Q: What does DFT-PBEsol give for Ca2AgPdZn in C2/c, no. 15?
A: The volume is 21.8 Å³ per atom.

Task: estimate the r2SCAN+D3(BJ) result for PdAl2 in Fm-3m, no. 225 (remark: doubtful).
Answer: density of states within about 0.4 eV of the Fermi level 0.327 states/eV per atom

Task: estimate the r2SCAN+D3(BJ)-ATM result for a (110)-oriented surface of Ba2Ir3O8 in C2/m, no. 12 (5.6 Å thick layer).
Answer: density of states within about 0.2 eV of the Fermi level 0.451 states/eV per atom

Q: What does DFT-HSE06 give for the (100) surface of Ag2S3 in Fdd2 (12.0 Å film)?
A: The calculated smallest direct gap is 1.956 eV.

Task: estimate the DFT-r2SCAN result for a neutral H interstitial in MgLa2Sn8 in P4/mmm (33-atom cell).
Answer: density of states within about 0.4 eV of the Fermi level 0.490 states/eV per atom

Task: estimate the DFT-HSE06 result for Hf2IrCo2 in P4/mbm, no. 127.
Answer: calculated band gap 0.00 eV

Task: estimate the r2SCAN+SOC result for a neutral missing La atom in CsCl-type LaTl (32-atom supercell, La-rich conditions) (remark: doubtful: it includes the strain energy of another functional's geometry).
Answer: formation energy 1.74 eV

Task: estimate the MS-PBEl result for a Na-for-Ba substitution in Ba2Nb5O9 in P4/mmm, no. 123 (1 out of 4).
Answer: density of states within about 0.4 eV of the Fermi level 0.183 states/eV per atom

Task: estimate the MACE-MPA-0 (machine-learned potential) result for a neutral Si vacancy in Ni5Si2 in Cccm (28-atom cell, Si-rich).
Answer: formation energy 2.89 eV

Q: What does DFT-HSE06 give for La3AlGa4SnO14 in P3, no. 143?
A: The density is 5.815 g/cm³, the mean distance to the nearest neighbour is 1.904 Å, the lattice constant a is 8.265 Å, the lattice constant c is 5.142 Å, the mean distance from Ga to its 4 nearest neighbours is 1.850 Å and the mean distance from Al to its 4 nearest neighbours is 1.757 Å.

Q: What does DFT (LDA) give for LaCo2Pt2Si in Cmmm, no. 65?
A: The net magnetic moment is 0.28 μB per atom.

Q: What does DFT-PBEsol give for the (100) surface of NbIr8 in I4/mmm (8.2 Å film)?
A: The work function is 4.94 eV.

Task: estimate the DFT-HSE06 result for a (11-20) film of NbRuCo (about 8 Å thick).
Answer: density of states within about 0.2 eV of the Fermi level 0.507 states/eV per atom

Q: What does HSE06+D3 give for VCl3 in P-31m?
A: The calculated band gap is 2.53 eV.
Experiment gives VCl3 (R-3) a band gap of 2.08 eV (film, 1 layer, 4.3 K, scanning tunnelling spectroscopy).

Q: What does DFT-HSE06 give for a (001)-oriented surface of Sr3SeTe2 in Immm, no. 71 (13.8 Å thick layer)?
A: The mean distance to the nearest neighbour is 3.186 Å, the distance between the film's outermost nuclei is 11.80 Å and the shortest distance between two atoms is 3.042 Å.

Task: estimate the HISS result for a (10-10)-oriented surface of Co5Pd in P-3m1, no. 164 (6.6 Å thick layer) (remark: doubtful: the cells may be in different spin or electronic states, so their differences needn't come from the stated change).
Answer: density of states within about 0.2 eV of the Fermi level 0.200 states/eV per atom, spin polarisation near the Fermi level 26.55 % and largest spin moment on one atom 2.385 μB

Task: estimate the DFT-PBEsol result for a N-for-O substitution in CaOF in C2/m, no. 12 (x_N = 25%).
Answer: net spin moment of the cell 1 μB and largest spin moment on one atom 0.352 μB

Task: estimate the DFT-r2SCAN result for Hg2AlIn7Sb8Te2 in Pm, no. 6.
Answer: formation energy -0.23 eV per atom

Q: What does HISS give for Tl2PtCl4Br2 in I4/mmm?
A: The calculated smallest direct gap is 3.165 eV and the hole mass (harmonic mean over directions) is 1.040 m_e.

Task: estimate the HISS result for Pt3AgCu2Al2 in Pmmm, no. 47.
Answer: density of states within about 0.4 eV of the Fermi level 0.177 states/eV per atom

Task: estimate the DFT (LDA) result for a Ge-for-Ga substitution (site 3 of 3) in Ga5Al2As7 in Imm2, no. 44 (1 out of 10).
Answer: calculated widest gap near the Fermi level 0.312 eV and calculated gap between filled and empty levels 0.000 eV

Q: What does HSE03 give for a sheet of CdI2 in P-3m1 (2 layers)?
A: The electron affinity is 3.71 eV.

Q: What does DFT-PBEsol give for H2MnAsO5 in C2/c (remark: not the ground state)?
A: The largest spin moment on one atom is 3.305 μB.

Q: What does HISS give for a (11-20)-oriented surface of HgZn3S4 in P3m1, no. 156 (5.8 Å thick layer)?
A: The calculated smallest direct gap is 3.524 eV.